TaScNiMgO₆ (space group R3, No. 146) by r2SCAN+U → shear modulus μ 90 GPa, E-modulus 231 GPa
SnPb₂O₆ (space group P4₂/mnm, No. 136) by HSE06 hybrid DFT → theoretical smallest valence-to-conduction band separation at the same k-point 0.79 eV
ThC (thorium monocarbide) (space group P6₃/mmc, No. 194) by r2SCAN meta-GGA → V/N 19.2 Å^3/atom [experiment: ThC (Fm-3m): volume 24.46 Å³/atom (diffraction)]
CuSr₂SiH (space group P6₃/mmc, No. 194) by r2SCAN+rVV10 → shear modulus μ 22 GPa, E-modulus 54 GPa
AlGaSr₂Li₂N₄ (space group P1̄, No. 2) by r2SCAN+U, at the ground state's structure → estimated energy of the trivalent cerium 5d state below the bottom of the conduction band 0.69 eV
Ga₂Zn₆Ni₅ (space group I4̄3m, No. 217) by r2SCAN meta-GGA → formation energy -0.23 eV per atom
Ba₂CaO₆ (space group C2/c, No. 15) by HSE06 hybrid DFT → theoretical smallest valence-to-conduction band separation at the same k-point 3.89 eV, theoretical band-gap energy (incl. SOC) 3.89 eV
Ba8Ta14WTcO48 (space group P312) by r2SCAN meta-GGA → frequency of the lowest-lying optic mode at the zone centre 21 cm^-1
(112̄1)-oriented CuNi₂Mg₃La₃ surface (space group P6̄2m, No. 189), non-spin-polarized by r2SCAN meta-GGA → specific surface energy 0.93 J/m2
(100)-oriented SnAg₃ surface (space group Amm2, No. 38), slab: large by the study of adsorption in BEEF-vdW (on RPBE's structures) → BEEF-vdW error estimate for E_ads(S) 0.15 eV
BaAc4NiS4 (space group Pmmn), (001) surface, no spin by r2SCAN meta-GGA → WF 2.37 eV
ScBaSbS (space group P4/nmm, No. 129) by r2SCAN+rVV10 → mass density 4.87 g/cm^3, E_hull (compound itself excluded from the hull) 102 meV/atom, cohesive energy E_c 4.77 eV per atom, N(E_F) 0.10 per eV per atom
MgNbO3 (space group P-1), no spin by r2SCAN meta-GGA → formation energy -2.86 eV per atom
CuY₂CsTeSe₃ (space group Cmcm, No. 63), neutral Te vacancy by r2SCAN+rVV10 → net magnetic moment of the vacancy supercell relative to the pristine supercell 0.00 μ_B
(101)-oriented Cd₂AgBS₄ surface (space group I4̄2m, No. 121) by r2SCAN meta-GGA → specific surface energy 0.52 J/m2
SnIn₇Sc₇PbF₄₈ (space group P1, No. 1) by r2SCAN0 → net magnetization 0.00 Bohr magnetons per atom